According to DFT (PBEsol), cubic RuSrO3 [Pm-3m, #221] (P = 10 GPa) has a lattice constant a of 3.850 Å, a density of 6.888 g/cm³, a mean distance to the nearest neighbour of 2.084 Å, a shortest distance from O to its first shell of neighbours of 1.925 Å, a longest distance from O to its first shell of neighbours of 1.925 Å and a change in volume of -4.584 %. When RuSrO3 (orthorhombic, Pnma) at ambient pressure is measured, the density is 6.484 g/cm³. At the rev-vdW-DF2 level, MoSeTe [P-3m1, #164] (under biaxial strain of +1.5% in the (0001) plane) shows a lattice constant a of 3.472 Å, a lattice constant c of 13.52 Å, a density of 7.120 g/cm³, a mean distance to the nearest neighbour of 2.618 Å, a shortest distance from Mo to its first shell of neighbours of 2.563 Å and a longest distance from Mo to its first shell of neighbours of 2.729 Å. At the DFT (PBEsol) level, Y2Si2O7 [Fd-3m, #227] (P = 6 GPa) shows a lattice constant a of 9.525 Å, a density of 5.318 g/cm³, a mean distance to the nearest neighbour of 1.881 Å and a mean distance from the Y site to its 2 nearest neighbours of 2.062 Å. Measurements on Y2Si2O7 (phase not stated) at ambient pressure find a density of 4.06 g/cm³. According to PBE+U, AlFeLi2O4 [Pc, #7] has a lattice constant a of 5.019 Å, a lattice constant b of 5.455 Å, a lattice constant c of 8.128 Å and a β of the conventional cell of 128.1 °. According to DFT (PBEsol), GdO [R3m, #160] has a lattice constant a of 3.753 Å, a lattice constant c of 9.218 Å, a density of 7.678 g/cm³ and a mean distance to the nearest neighbour of 2.296 Å. At the DFT (PBE) level, Al2CuAg [Cm, #8] shows a lattice constant a of 9.101 Å, a lattice constant b of 2.983 Å, a lattice constant c of 4.604 Å, a density of 6.085 g/cm³, a mean distance to the nearest neighbour of 2.663 Å and a β of the conventional cell of 100.2 °. According to DFT (PBEsol), CoPtO2 delafossite has a lattice constant a of 2.807 Å, a lattice constant c of 17.71 Å, a density of 11.79 g/cm³, a mean distance to the nearest neighbour of 1.911 Å, a shortest distance from Pt to its first shell of neighbours of 1.987 Å and a longest distance from Pt to its first shell of neighbours of 1.987 Å. Measurements on it find a = 2.82, c = 17.8 Å (delafossite). According to DFT (PBE), NaNCO [R3m, #160] has a lattice constant a of 3.682 Å, a lattice constant c of 15.19 Å, a density of 1.816 g/cm³, a mean distance to the nearest neighbour of 1.522 Å, a shortest distance from N to its first shell of neighbours of 1.194 Å and a longest distance from N to its first shell of neighbours of 1.194 Å. Experiment gives it a = 3.576, c = 15.1 Å and a density of 1.937 g/cm³ (F5_1 type). At the r2SCAN meta-GGA level, InGaTeSe [P2/m] (at 2 GPa) shows a lattice constant a of 7.040 Å, a lattice constant b of 4.168 Å, a lattice constant c of 10.12 Å, a density of 6.564 g/cm³, a mean distance to the nearest neighbour of 2.861 Å and a shortest distance from Se to its first shell of neighbours of 2.835 Å. At the r2SCAN meta-GGA level, β-SrSi2 shows a lattice constant a of 4.447 Å, a lattice constant c of 13.82 Å, a density of 3.495 g/cm³, a mean distance to the nearest neighbour of 2.610 Å, a shortest distance from Si to its first shell of neighbours of 2.318 Å and a longest distance from Si to its first shell of neighbours of 2.497 Å. As measured, it has a = 4.438, c = 13.83 Å and a density of 3.51 g/cm³ (α-ThSi2 type, high-pressure high-temperature synthesised form, X-ray diffraction). According to PBE+D3(BJ), BiSbSTe2 [R3m] has a lattice constant a of 4.197 Å, a lattice constant c of 28.93 Å, a density of 6.978 g/cm³, a mean distance to the nearest neighbour of 2.927 Å, a shortest distance from Bi to its first shell of neighbours of 3.026 Å and a longest distance from Bi to its first shell of neighbours of 3.278 Å. At the DFT-LDA level, w-BN [P63mc] (+1.5% uniaxial strain along [0001]) shows a lattice constant a of 2.521 Å, a lattice constant c of 4.238 Å, a density of 3.533 g/cm³, a mean distance to the nearest neighbour of 1.550 Å, a shortest distance from B to its first shell of neighbours of 1.550 Å and a longest distance from B to its first shell of neighbours of 1.587 Å. When unstrained BN (w-BN, P63mc) is measured, a = 2.55, c = 4.213 Å (298 K, X-ray structural analysis). When unstrained BN (wurtzite, P63mc) is measured, the density is 3.48 g/cm³ (300 K).